Computed values

PBEsol predicts that YAlSn [P-6m2, hexagonal] has a volume per atom of 23.1 Å3/atom.
r²SCAN predicts that Ca4MgS5 [Immm, orthorhombic] has a volume per atom of 22.0 Å3/atom.
r²SCAN gives Ga2Al2P3N [R3m, rhombohedral] a volume per atom of 17.8 Å3/atom.
mBEEF gives ScInN2 [C2/m, monoclinic] a volume per atom of 12.1 Å3/atom.
r²SCAN predicts that PdNiP [P-62m, hexagonal] has a volume per atom of 12.5 Å3/atom.
r2SCAN+SOC predicts that IrAlCu6 [P4/mmm, tetragonal] has a volume per atom of 12.2 Å3/atom.
MACE-MPA-0 (machine-learned potential) gives cobalt carbodiimide [P6_3/mmc, hexagonal] a volume per atom of 9.2 Å3/atom.
PBEsol gives lead zirconate [P2_1/m, monoclinic] (at 4 GPa) a volume per atom of 13.2 Å3/atom. Experimentally, PbZrO3 (Pbam) at ambient pressure has a volume of 14.25 Å³/atom (300 K, diffraction).
optPBE-vdW gives HfZrSe2Te2 [Cm] a volume per atom of 29.3 Å3/atom.
SevenNet-l3i5 (machine-learned potential) gives Sn2Pb3Se2Te3 [R3m, rhombohedral] a volume per atom of 32.2 Å3/atom.
r²SCAN gives Zr2W2C3 [R-3m, rhombohedral] a volume per atom of 12.7 Å3/atom.
TM gives TiPtSi [F-43m, cubic] a volume per atom of 16.6 Å3/atom.